Crystal	Symmetry	Case	expt.	Method	Remark	Result
YLaN2	P4/mmm	on the lattice of YLuN2	-	revPBE	-	computed bandgap energy 0.00 eV
tetragonal CoTa2O6	P42/mnm, No. 136	AFM, alternating (001) planes	CoTa2O6 (trirutile, P42/mnm): a = 4.73, c = 9.16 Å	r²SCAN	-	lattice parameter along the a axis 4.749 angstrom; length of lattice vector c 9.139 angstrom; density 8.328 g/cm3; average distance from each atom to its closest neighbor 1.993 angstrom
monoclinic IrRh2Co3	Cm, No. 8	-	-	DFT-LDA	-	magnetization M 0.85 Bohr magnetons per atom
Au3NiSn4	Pmma	-	-	MACE-MPA-0 (machine-learned potential)	-	K_0 80 GPa
orthorhombic Zr2S3Se	Imm2, No. 44	-	-	MACE-MPA-0 (machine-learned potential)	without LO-TO splitting	highest Γ-point phonon frequency 304 cm-1
tetragonal Ta2SiN	P4/mmm, No. 123	-	-	TPSS	-	electronic density of states near the Fermi level (within about 0.2 eV) 0.522 states/eV per atom; average Fermi velocity 6.362 10⁵ m/s
cubic Te	Pm-3m, No. 221	-	Te (P3121): bulk modulus 23 GPa (298 K)	RPBE+D3	-	K_0 53 GPa
Sn2GeSiO8	Pm	-1.5% biaxial strain in the (001) plane	-	revTPSS	-	effective mass of electrons 0.25 mₑ
Sc2PCl3	P4/mmm	-	-	revPBE	-	electronic density of states near the Fermi level (within about 0.2 eV) 0.345 states/eV per atom
HgClI	P-4m2	+3% shear strain between [100] and [001]	-	HSE06@PBE	-	computed minimum direct energy gap 1.645 eV
LaRu4P12	Im-3	-	-	r²SCAN	-	electronic density of states near the Fermi level (within about 0.4 eV) 0.209 states/eV per atom
rutile TiO2	P42/mnm	-	density 4.25 g/cm³ (rutile, from X-ray cell), a = 4.594, c = 2.959 Å (rutile)	GGA-PBE	-	density 4.145 g/cm3; average distance from each atom to its closest neighbor 1.959 angstrom; lattice parameter along the a axis 4.646 angstrom; length of lattice vector c 2.965 angstrom; mean Ti-site bond distance (CN = 6) 1.974 angstrom
tetragonal MnFe4Pd2Ni3	P4mm, No. 99	under uniaxial strain of +2.25% in the [100] direction	-	GGA-PBE	-	length of lattice vector c 17.68 angstrom; density 8.736 g/cm3; average distance from each atom to its closest neighbor 2.560 angstrom; minimum first-shell coordination distance d_min of Fe 2.509 angstrom; maximum distance from Fe to its first-shell neighbors 2.706 angstrom; average Poisson strain -0.645 %
V2S2O11	C2/c	-	-	PBE+U	-	magnetization M 0.00 Bohr magnetons per atom
cubic Na2TaNbO6	Fm-3m, No. 225	-	-	WC	-	heat of formation -2.61 eV per atom
cubic Ti2AlO4	Fd-3m, No. 227	P = 3 GPa	-	GGA-PBEsol	-	computed bandgap energy 0.00 eV
tetragonal Th2GaH4	I4/mcm, No. 140	-	-	r2SCAN+SOC	-	electronic density of states near the Fermi level (within about 0.4 eV) 0.233 states/eV per atom
trigonal Cu2InGaO4	P-3m1, No. 164	-	-	GGA-PBE	-	heat of formation -1.19 eV per atom
AuCuSn2	P-3m1	+3% biaxial strain in the (0001) plane, other dimensions held	-	RPBE	-	computed bandgap energy 0.00 eV
orthorhombic BaO2	Cmmm, No. 65	-	BaO2 (I4/mmm): formation enthalpy -629.7 kJ/mol (298 K)	GGA-PBE	doubtful: it relaxed to a cell whose proportions differ from the given one's by over 8%	heat of formation -1.81 eV per atom
cubic Ag2O	Pn-3m	-	volume 17.98 Å³/atom (diffraction)	GGA-PBE	-	volume 18.6 Å³/atom
tetragonal WMoO6	P4/mmm, No. 123	P = 15 GPa	-	GGA-PBE	doubtful	electronic density of states near the Fermi level (within about 0.2 eV) 0.090 states/eV per atom
L10 FePt	P4/mmm, No. 123	-	-	PET-OMat-S (machine-learned potential)	without LO-TO splitting	highest Γ-point phonon frequency 219 cm-1
hexagonal Fe2GeSi	P-6m2, No. 187	under biaxial strain of +3% in the (0001) plane	-	GGA-PBEsol	-	lattice parameter along the a axis 5.014 angstrom; length of lattice vector c 7.527 angstrom; density 6.455 g/cm3; average distance from each atom to its closest neighbor 2.383 angstrom; minimum first-shell coordination distance d_min of Ge 2.401 angstrom; maximum distance from Ge to its first-shell neighbors 2.507 angstrom
SnGeS2	-	2D sheet, uniaxial strain ε_yy = +0.75%, y in-plane and ⊥ shortest lattice vector	-	rev-vdW-DF2	-	valence band maximum below the vacuum level 5.03 eV
rhombohedral ZnCl2	R-3m, No. 166	-	-	DFT-LDA	-	Voigt–Reuss–Hill shear modulus 16.34 GPa; Young's modulus (Voigt–Reuss–Hill average) 42.28 GPa; elastic stiffness c11 92.92 GPa; elastic stiffness c12 31.56 GPa; elastic stiffness c13 14.32 GPa
Ta2W2CN	P2/m	+1.5% uniaxial strain along [100]	-	r²SCAN	-	electronic density of states near the Fermi level (within about 0.2 eV) 0.433 states/eV per atom; E_strain 2.069 meV per atom; longitudinal stress in uniaxial tension (+) or compression (−) 3.869 GPa
WTaGeSi3	Cm	-	-	PET-MAD-S 1.6 (machine-learned potential)	-	volume 14.3 Å³/atom
trigonal Li2CuCl3	P-3m1, No. 164	P = 6 GPa	-	PBEsol0	-	computed bandgap energy 5.67 eV
tetragonal TaNbCl8	P422, No. 89	-	-	GGA-PBEsol	doubtful	volume 28.3 Å³/atom
SnSSe	-	2D sheet	-	rev-vdW-DF2	-	valence band maximum below the vacuum level 6.32 eV
trigonal In3PAs2	P3m1, No. 156	-	-	GFN1-xTB (tight binding)	-	volume 27.5 Å³/atom